First-principles data

When La3NS3 (space group Pnma) is calculated with r2SCAN, the atomic volume is 24.3 Å³ per atom. When AgYBa2O4 (space group P4/mmm) is calculated with r2SCAN, the atomic volume is 20.2 Å³ per atom. When Bi2Te4O11 (P21/c) is measured, the volume is 15.40 Å³/atom (diffraction). We ran r2SCANh on Bi2Te4O11 (space group C2/c) and found that its atomic volume is 15.6 Å³ per atom. When CuZn2AlTe4 (space group I-4) is calculated with r2SCAN+rVV10, the atomic volume is 27.6 Å³ per atom. When FeLaSi (space group P4/nmm) is calculated with r2SCAN, the atomic volume is 20.7 Å³ per atom. In the lab, Sb2S3 (Pnma) shows a volume of 24.25 Å³/atom (173 K, diffraction). When stibnite Sb2S3 (space group Pnma) is calculated with r2SCAN+rVV10, the atomic volume is 24.7 Å³ per atom. When BaPtB2O6 (space group R-3) is calculated with r2SCAN, the atomic volume is 12.5 Å³ per atom. In experiments on CuS (Cmcm), the volume is 16.71 Å³/atom (8 K, diffraction). When low-temperature covellite (CuS) is calculated with r2SCAN+rVV10, the atomic volume is 16.5 Å³ per atom. When Ga4CdSb4S (space group Cm) is calculated with r2SCAN+rVV10, the atomic volume is 27.7 Å³ per atom. When ordered Hg0.5Cd0.5Te (space group R3m) is calculated with HSE06, the atomic volume is 35.3 Å³ per atom. We ran r2SCAN+rVV10 on Ir5Ta3 (space group Cmmm) and found that its atomic volume is 15.3 Å³ per atom. Measurements on TiBa2O4 (P21/c) find a volume of 17.65 Å³/atom (diffraction). When monoclinic TiBa2O4 is calculated with r2SCAN, the atomic volume is 17.8 Å³ per atom. We ran r2SCAN on Hf2O (space group Pnnm) and found that its atomic volume is 15.2 Å³ per atom. We ran r2SCAN on GaCuLa2 (space group Pmmn) and found that its atomic volume is 24.9 Å³ per atom. We ran r2SCAN+rVV10 on TlHgAc (space group P63mc) and found that its atomic volume is 30.0 Å³ per atom. We ran r2SCAN on Ta5Ga3 (space group I4/mcm) and found that its atomic volume is 16.6 Å³ per atom.